Calculated properties

crystal & space group & system & method & remark & result & experiment \\
\hline
Li$_3$CrGe$_2$ & C2/c, no. 15 & - & PBE & - & largest local spin magnetic moment μ$_{spin}$ 3.280 μ_B & - \\
Ni5AuSn2 & Amm2 & - & PET-OMat-S (machine-learned potential) & - & average volume per atom 13.9 Å3/atom & - \\
ordered AlAs$_{0.5}$Sb$_{0.5}$ & R3m, no. 160 & - & CHGNet 0.3.0 (machine-learned potential) & - & average volume per atom 26.3 Å3/atom & - \\
ordered Sn$_{0.5}$Si$_{4.5}$C & Cm, no. 8 & uniaxial strain ε = -3% along [010] & PET-OMat-S (machine-learned potential) & - & average volume per atom 17.2 Å3/atom & - \\
Heusler VMn2Al & Fm-3m & - & r2SCAN & doubtful & average DOS within approximately ±0.4 eV of the Fermi level 0.598 states/eV per atom; largest local spin magnetic moment μ$_{spin}$ 2.879 μ_B & ordered moment = 1.5 μB (L21, for Mn, 298 K, neutron powder diffraction) \\
C54-titanium disilicide & - & - & rSCAN & - & average DOS within approximately ±0.2 eV of the Fermi level 0.335 states/eV per atom & - \\
2H-BaMnO3 & P63/mmc & +1.5% biaxial strain in the (0001) plane & MACE-MPA-0 (machine-learned potential) & - & strain energy 4.053 meV atom⁻¹; ⟨σ$_∥$⟩ (tension positive) 2.908 GPa & - \\
TiTaCo8Cu2 & R3m & - & PBE & - & average DOS within approximately ±0.4 eV of the Fermi level 1.236 states/eV per atom; spin polarization around the Fermi energy -47.91 %; largest local spin magnetic moment μ$_{spin}$ 0.963 μ_B & - \\
AlN (aluminum nitride) & - & two-dimensional structure & r2SCAN & - & E$_{vac}$ − E$_{CBM}$ 2.09 eV & - \\
InP (indium phosphide) & P6$_3$mc, no. 186 & at a pressure of 10 GPa & LDA & - & lowest ω$_{opt}$(Γ) (< 0 if imaginary) 31.98 1/cm & - \\
NiSb2 & Pnnm & -2.4% biaxial strain in the (001) plane & PBE & - & average DOS within approximately ±0.2 eV of the Fermi level 0.403 states/eV per atom; ⟨σ$_∥$⟩ (tension positive) -4.449 GPa & - \\
4H-zinc sulfide & P6$_3$mc, no. 186 & +1.2% biaxial strain parallel to (0001) & PBE & - & average volume per atom 20.5 Å3/atom & unstrained ZnS (4-layer polytype, P63mc): volume = 19.81 Å³/atom (diffraction) \\
ScBiO3 & R3c & - & r2SCAN & doubtful: it includes the strain energy of another functional's geometry & E$_f$ -2.58 eV atom⁻¹ & - \\
TaWMo$_2$N$_2$ & P2$_1$/m, no. 11 & - & PBE & - & average DOS within approximately ±0.4 eV of the Fermi level 0.329 states/eV per atom & - \\
Pb2CGe & R3m & - & r2SCAN & doubtful: it includes the strain energy of another functional's geometry & E$_f$ 0.96 eV atom⁻¹ & - \\
Fe2Co & R32 & -2.25% biaxial strain in the (0001) plane & WC & - & average DOS within approximately ±0.2 eV of the Fermi level 1.351 states/eV per atom & - \\